Computed values

| compound | symmetry | functional | result | lab value |
|---|---|---|---|---|
| Zr2PuLi2S6 | C2/m, #12 | r²SCAN | formation enthalpy -1.82 eV/atom | - |
| Cs4Na2BiSb | P-6m2 | r2SCAN+rVV10 | VB1–VB2 splitting 0.00 eV | - |
| UPS | P4/nmm | r²SCAN | Js 0.50 T; spin polarization at EF 65 % | saturation moment per atom = 0.3467 μB (5 K, spontaneous moment from easy-axis magnetisation) |
| Na2CoSi4O10 | P-1 | r2SCAN+U | elastic shear modulus 36.4 GPa; E 89.5 GPa; Poisson ratio 0.23; ρ_calc 2.89 g/cc; bulk modulus −V(∂P/∂V) 44.0 GPa; universal anisotropy 1.8 | - |